DFT results

compound  space group  system  measured  functional  remark  result
Cd4HgS5  I-4, tetragonal  -  -  Stillinger-Weber (force field)  -  elastic stiffness c44 42.90 GPa
NbTa2C2Si  P-3m1, trigonal  -  -  MACE-MPA-0 (machine-learned potential)  -  elastic stiffness c44 51.83 GPa; VRH Poisson's ratio 0.341; polycrystalline longitudinal sound velocity 5.002 km/s; polycrystalline shear wave velocity 2.455 km/s; Debye temperature from elastic constants 346.7 K
YSc2In3N6  P3m1, trigonal  -  -  PET-MAD-S 1.6 (machine-learned potential)  -  elastic stiffness c44 92.13 GPa; VRH Poisson's ratio 0.247; polycrystalline longitudinal sound velocity 6.962 km/s; polycrystalline shear wave velocity 4.035 km/s; Debye temperature from elastic constants 575.4 K
Cd2AsCl  P3m1, trigonal  -  -  PET-OMAD-S+D3(BJ) (machine-learned potential)  -  elastic stiffness c44 5.61 GPa; VRH Poisson's ratio 0.383
In3GaAs2Bi2  P-4m2, tetragonal  at the lattice parameters of In3GaAs2Sb2  -  DFT-PBE  doubtful  elastic stiffness c44 21.47 GPa; VRH Poisson's ratio 0.357; polycrystalline longitudinal sound velocity 3.309 km/s; polycrystalline shear wave velocity 1.560 km/s; Debye temperature from elastic constants 165.6 K
MgHgS2  R3m, rhombohedral  -  -  MACE-MPA-0 (machine-learned potential)  -  elastic stiffness c44 14.03 GPa; VRH Poisson's ratio 0.357; polycrystalline longitudinal sound velocity 3.971 km/s; polycrystalline shear wave velocity 1.874 km/s; Debye temperature from elastic constants 214.3 K
2H-indium monoarsenide  -  -  InAs (F-43m): Poisson's ratio 0.3, Knoop hardness 381 kgf/mm² (300 K), longitudinal speed of sound 4.2 km/s, transverse speed of sound 2.35 km/s; InAs (sphalerite, F-43m): Debye temperature 249 K  DFT-PBEsol  doubtful  elastic stiffness c44 20.49 GPa; VRH Poisson's ratio 0.309; calculated Vickers hardness (empirical relation) 3.656 GPa; polycrystalline longitudinal sound velocity 4.002 km/s; polycrystalline shear wave velocity 2.103 km/s; Debye temperature from elastic constants 228.5 K
LiNbO3-type InFeO3  R3c, rhombohedral  -  -  SevenNet-l3i5 (machine-learned potential)  not the ground state  elastic stiffness c44 58.56 GPa; VRH Poisson's ratio 0.335; polycrystalline longitudinal sound velocity 6.308 km/s; polycrystalline shear wave velocity 3.144 km/s; Debye temperature from elastic constants 461.5 K
gold (Au)  Fm-3m, cubic  -  C44 41.5 GPa (single crystal)  DFT-PBEsol  -  elastic stiffness c44 35.32 GPa
CaMgNF  I-4m2  -  -  PET-MAD-S 1.6 (machine-learned potential)  -  elastic stiffness c44 50.12 GPa; VRH Poisson's ratio 0.243; polycrystalline longitudinal sound velocity 7.291 km/s; polycrystalline shear wave velocity 4.250 km/s; Debye temperature from elastic constants 591.6 K
osbornite (titanium(III) nitride)  -  -  C44 163 GPa (cubic)  DFT-PBE  -  elastic stiffness c44 163.2 GPa
Hf2Ti2CN3  R3m, rhombohedral  -  -  PET-OMat-S (machine-learned potential)  -  elastic stiffness c44 165.5 GPa
hexagonal tungsten silicide  P6222, hexagonal  -  WSi2 (I4/mmm): Poisson's ratio 0.15 (single crystal, ultrasonic pulse echo at room temperature), Debye temperature 715 K  DFT-PBE  -  elastic stiffness c44 137.1 GPa; VRH Poisson's ratio 0.227; polycrystalline longitudinal sound velocity 6.541 km/s; polycrystalline shear wave velocity 3.889 km/s; Debye temperature from elastic constants 536.8 K
NaNdBiI  P4/mmm, tetragonal  -  -  MACE-MPA-0 (machine-learned potential)  -  elastic stiffness c44 10.10 GPa; VRH Poisson's ratio 0.299; polycrystalline longitudinal sound velocity 3.083 km/s; polycrystalline shear wave velocity 1.650 km/s; Debye temperature from elastic constants 168.1 K
Ba2Ag2PBi  P-6m2, hexagonal  -  -  PBE+D3  -  elastic stiffness c44 21.49 GPa
Ga5Al2SbAs6  R3m, rhombohedral  -  -  GFN1-xTB (tight binding)  -  elastic stiffness c44 21.89 GPa; VRH Poisson's ratio 0.343; calculated Vickers hardness (empirical relation) 3.132 GPa; polycrystalline longitudinal sound velocity 4.245 km/s; polycrystalline shear wave velocity 2.077 km/s; Debye temperature from elastic constants 240.7 K
Ce2LaO3  P-3m1, trigonal  -  -  SevenNet-0 (machine-learned potential)  -  elastic stiffness c44 63.83 GPa; VRH Poisson's ratio 0.324; polycrystalline longitudinal sound velocity 5.082 km/s; polycrystalline shear wave velocity 2.594 km/s; Debye temperature from elastic constants 342.7 K
L21-TiNi2Al  -  -  Debye temperature 411 K (calorimetric, low-temperature specific heat)  DFT-r2SCAN  -  elastic stiffness c44 104.9 GPa; VRH Poisson's ratio 0.321; polycrystalline longitudinal sound velocity 6.615 km/s; polycrystalline shear wave velocity 3.398 km/s; Debye temperature from elastic constants 488.2 K
Hg5Se4Te  I-4m2, tetragonal  -  -  PET-OMat-S (machine-learned potential)  -  elastic stiffness c44 21.24 GPa; VRH Poisson's ratio 0.335; polycrystalline longitudinal sound velocity 2.782 km/s; polycrystalline shear wave velocity 1.387 km/s; Debye temperature from elastic constants 145.9 K
Fe6GaSn  P-6m2  -  -  PET-OMat-S (machine-learned potential)  -  elastic stiffness c44 51.03 GPa
Rb3ZnCl5  I4/mcm, tetragonal  -  -  PET-OMat-S (machine-learned potential)  -  elastic stiffness c44 9.21 GPa
CoNi4Cu5  P-6m2  -  -  PET-OMat-S (machine-learned potential)  -  elastic stiffness c44 51.92 GPa; VRH Poisson's ratio 0.322; polycrystalline longitudinal sound velocity 5.474 km/s; polycrystalline shear wave velocity 2.804 km/s; Debye temperature from elastic constants 417.6 K
Cd3SSeTe  P3m1  -  -  MACE-MPA-0 (machine-learned potential)  -  elastic stiffness c44 11.75 GPa; VRH Poisson's ratio 0.346; polycrystalline longitudinal sound velocity 3.344 km/s; polycrystalline shear wave velocity 1.622 km/s; Debye temperature from elastic constants 172.8 K
KVO2  P4/mmm, tetragonal  -  -  MACE-MPA-0 (machine-learned potential)  -  elastic stiffness c44 68.01 GPa; VRH Poisson's ratio 0.239; polycrystalline longitudinal sound velocity 7.313 km/s; polycrystalline shear wave velocity 4.281 km/s; Debye temperature from elastic constants 599.8 K